First-principles data

Experiment gives unstrained BeO (P63mc) a band gap of 10.6 eV.
Task: estimate the HSE06@PBE result for wurtzite BeO (space group P63mc) (+1% biaxial strain in the (0001) plane, other dimensions held).
Answer: calculated smallest direct gap 9.253 eV

Q: What does HSE06@PBE give for an atomically thin sheet of tin selenide (biaxially strained in plane by +0.75%)?
A: The calculated smallest direct gap is 1.235 eV.

Experimentally, GeO2 (rutile, P42/mnm) has a band gap of 4.68 eV.
Task: estimate the HSEsol result for alpha-cristobalite GeO2 (space group P41212).
Answer: calculated smallest direct gap 5.061 eV

Q: What does HSE give for titanium orthosilicate (space group Cmmm, orthorhombic) ((001) in-plane biaxial strain of +2%, no out-of-plane cell relaxation)?
A: The calculated smallest direct gap is 2.615 eV.

Q: What does HSE give for AlInGa2O6 (space group R3) (on the lattice of ScInGa2O6)?
A: The calculated smallest direct gap is 3.869 eV.

Q: What does HSE give for Ag1 Br6 Rb2 Sc1 (space group Fm-3m, cubic) (+4.5% (111) biaxial strain)?
A: The calculated smallest direct gap is 4.179 eV.

Task: estimate the LDA (VWN) result for Li4PCl (space group R-3m).
Answer: calculated smallest direct gap 0.539 eV

Task: estimate the r²SCAN0 result for BaCdF4 (space group R-3m).
Answer: calculated smallest direct gap 7.732 eV

Task: estimate the WC result for Al2AsSb (space group R3m) (+1% biaxial strain in the (0001) plane, other dimensions held).
Answer: calculated smallest direct gap 0.323 eV

Task: estimate the HSEsol result for GeSi2O6 (space group C222).
Answer: calculated smallest direct gap 6.513 eV

When unstrained SnS1.25Se0.75 (alloy, P-3m1) is measured, the optical gap is 1.71 eV (300 K, piezoreflectance).
Q: What does PBE+D3(BJ) give for S5 Se3 Sn4 (space group P3m1, trigonal) (+1% (0001) biaxial strain)?
A: The calculated smallest direct gap is 0.725 eV.

Q: What does DFT-LDA give for PZT 50/50 (space group P4/mmm, tetragonal)?
A: The calculated smallest direct gap is 1.542 eV.

Task: estimate the WC result for half-Heusler ZrCoBi.
Answer: calculated smallest direct gap 1.743 eV

Experimentally, SnO2 (P42/mnm) has a band gap of 3.6 eV (bulk).
Task: estimate the GGA-PBE result for rutile SnO2 (space group P42/mnm) (remark: doubtful).
Answer: calculated smallest direct gap 0.603 eV

Measurements on TiO2 (anatase, I41/amd) find a smallest direct gap of 3.5 eV.
Task: estimate the r²SCAN result for TiO2 (space group P3121).
Answer: calculated smallest direct gap 3.989 eV

When SrPbO3 (Pnma) is measured, the band gap is 1.76 eV (optical).
Q: What does RPBE+D3 give for strontium plumbate (space group Cmcm, orthorhombic)?
A: The calculated smallest direct gap is 0.898 eV.

Q: What does HSE give for Hg1 S3 Se1 Zn3 (space group P3m1, trigonal) (+1% strain applied along the [1-100] axis)?
A: The calculated smallest direct gap is 1.955 eV.

Task: estimate the GW (G0W0@PBE) result for tetragonal lead titanate (-1.6% (110) biaxial strain).
Answer: calculated smallest direct gap 3.762 eV

Task: estimate the GGA-PBEsol result for SrCaZr2O6 (space group Cmmm) (on the lattice of BaCaZr2O6).
Answer: calculated smallest direct gap 3.285 eV

As measured, Bi2Se3 (R-3m) has a band gap of 0.27 eV (tetradymite, 298 K).
Q: What does PBE0 give for rhombohedral Bi2Se3 (space group R-3m)?
A: The calculated smallest direct gap is 1.071 eV.

Q: What does HSE give for cubic RbCdF3 (space group Pm-3m)?
A: The calculated smallest direct gap is 6.591 eV.

Task: estimate the PBE0 result for scandium tantalate (space group Cmmm, orthorhombic).
Answer: calculated smallest direct gap 4.824 eV

Task: estimate the GGA-PBEsol result for O6 Sc1 Y3 (space group R3, rhombohedral).
Answer: calculated smallest direct gap 4.608 eV

Q: What does r²SCAN give for HfGeSiO6 (space group P2)?
A: The calculated smallest direct gap is 5.184 eV.

Q: What does vdW-DF-cx give for AgCu3O2 (space group R-3m) (at 8 GPa)?
A: The calculated smallest direct gap is 0.790 eV.

Q: What does B3LYP give for Hg2 Se1 Te1 (space group R3m, rhombohedral) (with the lattice vectors of Cd2SeTe) (remark: doubtful: the k-mesh, or the interpolation on it, may be too coarse)?
A: The calculated smallest direct gap is 0.352 eV.

Task: estimate the GGA-PBEsol result for Mo1 O9 W2 (space group P-3m1, trigonal) (-1.5% strain applied along the [0001] axis).
Answer: calculated smallest direct gap 0.484 eV

Task: estimate the rev-vdW-DF2 result for Ge2 Si1 (space group Pmn21, orthorhombic) (-3% strain applied along the [001] axis) (remark: doubtful: the gap is so narrow that the bands may be crossed or inverted).
Answer: calculated smallest direct gap 0.224 eV

Task: estimate the GGA-PBE result for Ba2 Hf1 O6 Pb1 (space group P4/mmm, tetragonal) (+1% (001) biaxial strain).
Answer: calculated smallest direct gap 0.508 eV

Task: estimate the mBJ result for As2 Li1 Na1 Se4 (space group Cm, monoclinic) (-1% strain applied along the [010] axis).
Answer: calculated smallest direct gap 0.745 eV

Q: What does r²SCAN give for Na2HCl (space group R-3m) (-2.4% biaxial strain in the (0001) plane, other dimensions held)?
A: The calculated smallest direct gap is 4.860 eV.

As measured, Cd1 O4 Zn3 (alloy, P63mc) has a band gap of 2.46 eV (film, near-band-edge luminescence).
Q: What does GGA-PBEsol give for Cd1 O4 Zn3 (space group Pm, monoclinic) (+2% strain applied along the [010] axis)?
A: The calculated smallest direct gap is 0.249 eV.